## Zn₃AgPt₄ (I4/mmm)
SevenNet-l3i5 (machine-learned potential) results
remark: without LO-TO splitting
highest-frequency Γ mode without LO–TO splitting: 225 cm^-1

## CoIr₂Ru₂ (R3m)
DFT-PBEsol results
computed VBM–CBM gap: 0.00 eV

## CuLu₃O₆ (P1̄), uniaxially strained by -1.5% along [010]
DFT-HSE06 results
computed VBM–CBM gap: 1.72 eV

## InCuPb₂O₃S (P4/nmm)
vdW-DF-cx results
median optical transition energy E_med: 3.852 eV

## Ni₃CoSi₄ (Pmc2₁), -4.5% biaxial strain in (001), no Poisson relaxation
DFT-r2SCAN results
N(E) within ~0.4 eV of EF: 0.243 states/eV per atom
energy relative to the unstrained structure: 69.21 meV atom⁻¹
average in-plane stress (σxx + σyy)/2 (tensile > 0): -23.32 GPa

## Ni₅Co (P6̄2m), +1% (0001) biaxial strain
DFT-r2SCAN results
magnetic moment per atom: 0.91 Bohr magnetons per atom

## RuTiBa₂O₆ (I4/mmm)
DFT-r2SCAN results
N(E) within ~0.4 eV of EF: 0.232 states/eV per atom
spin polarization near the Fermi level: -98.40 %
maximum local spin moment: 1.247 μB

## SnCaAg₂O₄ (P2/m)
DFT-HSE06 results
computed VBM–CBM gap: 1.01 eV

## A15 AuV₃
DFT-HSE06 results
E_form: -0.04 eV/atom

## Al₄CuCo₅ (P4/mmm)
PET-OMat-S (machine-learned potential) results
average volume per atom: 11.5 A^3/atom

## C22H16N2 (P21/c), at 1 GPa
HSE06+D3 results
average volume per atom: 9.4 A^3/atom
observed: C22H16N2 (P21/c) at ambient pressure: volume 10.29 Å³/atom (120 K, diffraction)

## GaAlS₂Te (Pmm2), +1.5% shear, axes [100] and [001]
DFT-PBEsol results
computed direct band gap: 2.268 eV

## NbIn₂Br₆ (C2/m)
DFT-r2SCAN results
E_form: -1.03 eV/atom

## C₁₃H₁₀N₄O₅ (C2)
r2SCAN+D3(BJ)-ATM results
remark: doubtful
me*: 3.63 m_e

## CuPt₃Ge₆ (R3̄m), uniaxially strained by +2% along [0001]
MACE-MPA-0 (machine-learned potential) results
average volume per atom: 18.1 A^3/atom

## InCu₆La₂ (P3̄m1)
PET-MAD-S 1.6 (machine-learned potential) results
average volume per atom: 18.1 A^3/atom